First-principles data

DFT (PBEsol) run on Hf3ZrO8 (P-4m2) finished: computed band gap = 4.19 eV
GFN1-xTB (tight binding) run on SnSi2N4 (Imma) (remark: without LO-TO splitting) finished: highest zone-center phonon = 792 cm⁻¹
DFT (PBE) run on K2NiF4-type Sr2SnO4 (I4/mmm, No. 139), (001)-plane biaxial strain: +2% finished: computed band gap = 2.66 eV; vs observed: unstrained Sr2SnO4 (Cmce): optical gap 4.6 eV (roughly, at an unstated temperature, by optical absorption)
DFT (PBE) run on CoCu (R-3m, No. 166) finished: magnetic moment = 0.78 μB per atom
DFT (PBEsol) run on Pb2CaMoO6 (Fm-3m, No. 225), cell parameters taken from Ba2CaMoO6 finished: mean distance to the nearest neighbour = 2.159 Å, mean distance from the Pb site to its 12 nearest neighbours = 2.955 Å
DFT (PBEsol) run on Ni2Ge (P6_3/mmc, No. 194) finished: formation energy = -0.34 eV per atom; vs observed: Ni2Ge (Pnma): formation enthalpy -110.1 kJ/mol
WC run on Na6S5O (P3), -1% uniaxial strain along [1-100] finished: computed smallest direct gap = 1.089 eV
DFT (r2SCAN) run on B1 KH finished: Poisson's ratio (Hill average) = 0.195, longitudinal speed of sound in a polycrystal = 4.493 km/s, transverse speed of sound in a polycrystal = 2.766 km/s, elastic Debye temperature = 321.0 K
CHGNet 0.3.0 (machine-learned potential) run on CsK3Cl4 (Pm-3m), -1.6% biaxial strain in the (001) plane finished: volume = 34.6 Å³ per atom
DFT-LDA run on hexagonal BN finished: computed band gap = 3.35 eV; vs observed: band gap 6.4 eV (hexagonal, approximate)
HSEsol run on rutile (TiO2), +2% [001] uniaxial strain, lateral dimensions fixed finished: computed band gap = 3.22 eV; vs observed: unstrained TiO2 (rutile, P42/mnm): band gap 3.0 eV (bulk)
PET-OMat-S+D3(BJ) (machine-learned potential) run on Ag2CeAs2 (P-3m1, No. 164), (10-10)-plane biaxial strain: -1% finished: energy relative to the unstrained cell = 2.105 meV/atom, mean in-plane stress, positive in tension = -1.611 GPa
EAM (force field) run on Co2NiCu3 (P-3m1) finished: elastic constant C44 = 50.79 GPa, Poisson's ratio (Hill average) = 0.317, longitudinal speed of sound in a polycrystal = 5.055 km/s, transverse speed of sound in a polycrystal = 2.619 km/s, elastic Debye temperature = 387.4 K
DFT-LDA run on wurtzite AlN (P63mc) finished: elastic constant C33 = 373.8 GPa, elastic constant C44 = 114.3 GPa; vs observed: C33 389 GPa (wurtzite, 298 K), C44 120 GPa (wurtzite, 300 K)
r2SCAN+D4 run on ordered In0.75Ga0.25Se (P3m1, No. 156) finished: electron effective mass = 0.11 electron masses
RPBE run on InGaO3 (R32), +2.4% biaxial strain in the (0001) plane (remark: doubtful) finished: hole mass (harmonic mean over directions) = 1.744 m_e
DFT (PBE) run on Au3Ag2Cu2Al2 (P3m1, No. 156) (remark: doubtful: it includes the strain energy of another functional's geometry) finished: formation energy = -0.13 eV per atom
MACE-MPA-0 (machine-learned potential) run on tetragonal PbTiO3, at 7.5 gigapascals finished: volume = 12.3 Å³ per atom; vs observed: PbTiO3 (P4mm) at ambient pressure: volume 12.67 Å³/atom (158 K, diffraction)
PET-OMat-S (machine-learned potential) run on PdSe (P4_2/mmc, No. 131) finished: elastic constant C44 = 8.95 GPa, Poisson's ratio (Hill average) = 0.420, longitudinal speed of sound in a polycrystal = 3.649 km/s, transverse speed of sound in a polycrystal = 1.351 km/s, elastic Debye temperature = 161.6 K
DFT-LDA run on AlP (F-43m, No. 216), cell parameters taken from AlAs finished: static dielectric constant = 11.4; vs observed: unstrained AlP (F-43m): static permittivity 9.83
HSE06@PBE run on NaLiNb2O6 (R32, No. 155) finished: computed smallest direct gap = 4.220 eV
WC run on ZrS2, nanosheet finished: electron affinity = 5.31 eV
DFT (PBEsol) run on CoAuSi2As2 (R3m, No. 160) finished: density = 7.732 g/cm³, mean distance to the nearest neighbour = 2.423 Å, lattice constant a = 3.982 Å, lattice constant c = 21.68 Å, mean distance from the Au site to its 8 nearest neighbours = 2.670 Å
PBE+D3(BJ) run on ordered GaTe0.5Se0.5 (P-6m2, No. 187), at 1 gigapascals finished: computed smallest direct gap = 0.209 eV; vs observed: GaTe0.5Se0.5 (alloy, monoclinic, C2/m): band gap 1.8 eV (nanostructure, photoluminescence)
DFT (PBEsol) run on Pb2GeS3 (P3m1, No. 156), cell parameters taken from Pb2GeSe3 finished: mean distance to the nearest neighbour = 2.811 Å, mean distance from the S site to its 6 nearest neighbours = 2.973 Å
DFT (PBE) run on AuZn2Ga2 (Ccc2), -1.5% biaxial strain in the (010) plane finished: volume = 17.9 Å³ per atom
DFT (PBE) run on ScGaAl2N4 (P-42m, No. 111), [001]–[100] shear strain: +1.5% (remark: doubtful) finished: hole mass (harmonic mean over directions) = 2.316 m_e
DFT (PBEsol) run on HfSi2 (Fm-3m, No. 225) finished: density of states within about 0.2 eV of the Fermi level = 0.754 states/eV per atom, mean Fermi velocity = 5.207 10⁵ m/s, energy relative to the Fddd structure = 824.4 meV/atom
Tersoff (force field) run on SiGe (P63/mmc), -2.4% uniaxial strain along [11-20] (remark: without LO-TO splitting) finished: highest zone-center phonon = 505 cm⁻¹; vs observed: Si0.5Ge0.5 (diamond-type random alloy, Fd-3m): highest zone-centre phonon 490 cm⁻¹ (film, 300 K, Raman scattering)
DFT (r2SCAN) run on TaAl (P4/mmm, No. 123) finished: volume = 16.6 Å³ per atom
DFT (PBE) run on Hf3Zr3N4O6 (Cm, No. 8) (remark: doubtful) finished: electron effective mass = 0.91 electron masses
HSE03 run on Pb2HfTiO6 (I4mm, No. 107), at 7.5 gigapascals finished: computed band gap = 3.26 eV